First-principles data

At the the RPA on a second structure type (on r2SCAN's orbitals) level, MgPo in F-43m, #216 (type: rock salt) shows a relative energy of the rocksalt phase in the random-phase approximation of 38 meV per atom and an abs(ΔE_RPA) relative to the B1 phase of 38 meV per atom. At the HSE level, ordered CaMg0.5Zn0.5AsCl in R3m, #160 shows a computed energy band gap of 2.18 eV. When Li3AlF6 (C2/c) is measured, the formation enthalpy is -3.507 eV/atom (298 K, NIST-JANAF thermochemical tables). According to r2SCAN0, Li3AlF6 in R3, #146 has a formation energy from the elements of -3.57 eV atom⁻¹. At the r²SCAN level, Zr3MoN5 in P21/m, #11 shows a formation energy from the elements of -1.53 eV atom⁻¹.